DFT results

| compound | space group | method | result | measured |
|---|---|---|---|---|
| NaBiO2 | C2/m | DFT (PBE) | lowest Γ-point phonon frequency excluding acoustic modes (imaginary reported as negative) -58.07 cm-1 | - |
| ordered In0.4Al0.6As | R3m | PET-OMat-S (machine-learned potential) | atomic volume 25.8 A^3/atom | - |
| HoNiP | I41md | DFT (PBE) | length of lattice vector a 3.866 angstrom; c lattice constant 40.31 angstrom | - |
| B2 RuAl | Pm-3m | DFT (PBEsol) | electronic density of states near the Fermi level (within about 0.2 eV) 0.781 states/eV per atom; average v_F 5.641 10⁵ m/s; Hill-averaged shear modulus G_H 114.8 GPa; E_VRH 293.1 GPa; c11 337.1 GPa; c12 159.5 GPa | shear modulus = 106 GPa (polycrystal, experimental column of Table 8), Young's modulus = 271 GPa (polycrystal, experimental column of Table 8) |